## cubic BaFe3Mn4O12 [#204]
PBE+U results
volume: 10.9 Å³ per atom

## orthorhombic IrMoO5 [#38]
PBEsol results
longest distance from Ir to its first shell of neighbours: 2.048 Å

## InTe [P63/mmc]
PBEsol+D3(BJ) results
volume: 32.7 Å³ per atom
expt.: InTe (Fm-3m): volume = 29.22 Å³/atom (diffraction)

## monoclinic TaSbO5 [#6], +3.6% [010] uniaxial strain
PBE results
lowest optical phonon at the zone centre (negative if imaginary): -215.4 cm⁻¹

## antiperovskite Fe3GaC, antiferromagnetic order between adjacent (111) planes
PBEsol results
computed band gap: 0.00 eV

## orthorhombic Nb2Te5 [#65]
PBE results
density of states within about 0.2 eV of the Fermi level: 0.715 states/eV per atom

## tetragonal ordered Hg0.5Zn0.5Al3 [#123]
PET-OMat-S (machine-learned potential) results
formation energy: 0.10 eV per atom

## cubic InAuPdBi [#216]
PET-OMat-S (machine-learned potential) results
lowest optical phonon at the zone centre (negative if imaginary): -28.69 cm⁻¹

## monoclinic In3Cu5O4 [#12]
LDA results
remark: doubtful: it includes the strain energy of another functional's geometry
formation energy: -0.50 eV per atom

## rhombohedral Hf5CN4 [#166]
MACE-MPA-0 (machine-learned potential) results
volume: 11.8 Å³ per atom

## NaCl-type NaI
PBE+D3(BJ) results
hole mass (harmonic mean over directions): 0.743 m_e

## Ru2PtCuAl2 [P-4m2]
PBEsol results
formation energy: 0.28 eV per atom

## tetragonal Sr2Zr2O5Te [#97], 2 GPa
PBEsol results
remark: doubtful
volume: 16.4 Å³ per atom

## rhombohedral ordered Sn0.5Ge0.25Si0.25 [#160], +2.4% [11-20] uniaxial strain
WC results
density of states within about 0.2 eV of the Fermi level: 0.196 states/eV per atom
mean Fermi velocity: 5.005 10⁵ m/s

## HgZnSnS4 [I-4], -4.5% uniaxial strain along [110], other dimensions held
HSE06@PBE results
computed smallest direct gap: 2.056 eV

## monoclinic ordered Zr0.25Hf0.75Si [#6]
r2SCAN results
density: 8.985 g/cm³
mean distance to the nearest neighbour: 2.581 Å
lattice constant a: 5.244 Å
lattice constant b: 3.777 Å
lattice constant c: 6.896 Å
β of the conventional cell: 90.12 °